DFT results

We ran PET-OMat-S (machine-learned potential) on FeVO<sub>3</sub> [#146] and found that its bulk modulus B is 181 GPa.

When a sheet of SnGeSe2 (-1% uniaxial strain along a shortest lattice vector) is calculated with rev-vdW-DF2 (remark: doubtful), the electron affinity χ is 3.93 eV.

When Al<sub>6</sub>Cu<sub>4</sub>CoNi [#10] is calculated with LDA, the average volume per atom is 12.6 Å^3/atom.

We ran GW (G0W0@PBE) on HGaO<sub>2</sub> [#58] and found that its calculated direct band gap is 5.520 eV. Measurements on HGaO2 (Pnma) find a band gap of 4.9 eV (nanostructure, UV-vis absorption).

We ran r2SCAN on ordered Ta<sub>0.25</sub>Nb<sub>0.75</sub>N [#166] and found that its mean density of states in a window of roughly ±0.2 eV centred on E<sub>F</sub> is 0.441 states/eV per atom.

We ran PBEsol on NbTaAsP [#8] (under uniaxial strain of +1.5% in the [010] direction, other dimensions fixed) and found that its strain energy per atom is 3.439 meV per atom and its σ<sub>uniaxial</sub> (tensile > 0) is 4.753 GPa.

We ran LDA on PTaBr<sub>8</sub> [#10] and found that its calculated direct band gap is 0.396 eV.

When Ag2ClBr [R-3m] (+3% biaxial strain in the (0001) plane, other dimensions held) is calculated with LDA, the calculated bandgap energy is 0.48 eV.

When GdScO3 [Pmm2] is calculated with PBE (remark: doubtful), the harmonic mean of the directional hole effective masses is 1.107 mₑ.

We ran rev-vdW-DF2 on SnGeO2 [Cm] and found that its conduction-band effective mass is 0.34 mₑ.

When Co<sub>4</sub>NbTi [#216] ((111) plane strained biaxially by +2.4%) is calculated with PBEsol (remark: doubtful), the strain energy per atom is 17.83 meV per atom.

When CoMnRuSi [#216] is calculated with vdW-DF-cx, the average volume per atom is 11.8 Å^3/atom.

When ZrSiC2 [P3m1] (+1.6% biaxial strain in the (0001) plane) is calculated with PBEsol, the conduction-band effective mass is 0.71 mₑ.

When Al<sub>2</sub>Ga<sub>2</sub>SbPAs<sub>2</sub> [#39] is calculated with PET-OMat-S (machine-learned potential), the average volume per atom is 24.4 Å^3/atom.

When Cu<sub>2</sub>Na [#191] is calculated with PBEsol, the mean density of states in a window of roughly ±0.2 eV centred on E<sub>F</sub> is 0.284 states/eV per atom.

When Ti<sub>2</sub>PbSrO<sub>6</sub> [#123] ((001) plane strained biaxially by +1.5%) is calculated with PBE (remark: doubtful), the harmonic mean of the directional hole effective masses is 1.691 mₑ.

When Zn2GeSiN4 [P21] (+3% biaxial strain in the (100) plane) is calculated with PET-OMat-S (machine-learned potential), the average volume per atom is 11.6 Å^3/atom.

When NbHfBa<sub>2</sub>O<sub>6</sub> [#123] is calculated with MACE-MPA-0 (machine-learned potential), the bulk modulus B is 155 GPa.

We ran HSEsol on cubic strontium difluoride ((110) in-plane biaxial strain of +1%, no out-of-plane cell relaxation) and found that its calculated direct band gap is 8.963 eV.

When IrNi3Si4 [Cc] (+0.8% uniaxial strain along [001]) is calculated with r2SCAN, the average volume per atom is 12.6 Å^3/atom.

We ran rev-vdW-DF2 on Al<sub>2</sub>NaKTe<sub>4</sub> [#97] and found that its enthalpy of formation is -0.74 eV per atom.

When Al<sub>4</sub>In<sub>3</sub>P<sub>3</sub>As<sub>4</sub> [#160] ((0001) in-plane biaxial strain of +1.6%, no out-of-plane cell relaxation) is calculated with PBEsol, the conduction-band effective mass is 0.07 mₑ.

We ran GFN1-xTB (tight binding) on ordered Ge<sub>0.5</sub>Si<sub>2.5</sub>N<sub>4</sub> [#166] ((0001) plane strained biaxially by +2.4%) and found that its calculated direct band gap is 1.741 eV.

We ran MACE-MPA-0 (machine-learned potential) on ordered NiS<sub>0.5</sub>Se<sub>0.5</sub> [#166] and found that its minimum optical phonon frequency ω<sub>min</sub> at the Γ point (imaginary modes negative) is 79.97 cm⁻¹.

When theta-aluminum(III) oxide [#12] is calculated with PBE, the average volume per atom is 9.7 Å^3/atom. As measured, it has a volume of 9.37 Å³/atom (diffraction).

When SnCaO<sub>2</sub> [#99] is calculated with PBEsol+D3(BJ) (remark: doubtful: it relaxed to a cell whose proportions differ from the given one's by over 8%), the average volume per atom is 15.7 Å^3/atom.

We ran PBE on Ca1 K1 Nb1 O6 W1 [F-43m] (at p = 7.5 GPa) and found that its average volume per atom is 12.3 Å^3/atom.

When a two-dimensional (2D) nanosheet of WSeTe (in-plane strain: +1.6%, biaxial) is calculated with PBE, the average nearest-neighbour interatomic distance is 2.631 Å, the height difference Δz between the highest and lowest atoms is 3.458 Å, the minimum distance from Te to its nearest neighbors is 2.737 Å and the longest Te–neighbour distance in the first coordination sphere is 2.737 Å.

When AuPt [#187] is calculated with PBEsol, the enthalpy of formation is 0.05 eV per atom.

When MoCrTi<sub>4</sub>N<sub>6</sub> [#12] is calculated with PBE, the net magnetization is 0.18 μB per atom.

We ran PBE on beta-FeB [Pnma] (+2% biaxial strain in the (001) plane, other dimensions held) and found that its mean density of states in a window of roughly ±0.2 eV centred on E<sub>F</sub> is 0.830 states/eV per atom, its spin polarization near E<sub>F</sub> is -66.00 %, its max. atomic spin moment m<sub>s</sub> is 1.291 μB and its mean in-plane normal stress in the tension-positive convention is 11.93 GPa. Experimentally, unstrained FeB (Pnma) has an ordered moment of 1.1 μB (for Fe, 4 K, magnetisation).

When LaSO [#64] is calculated with r2SCAN, the conduction-band effective mass is 0.67 mₑ.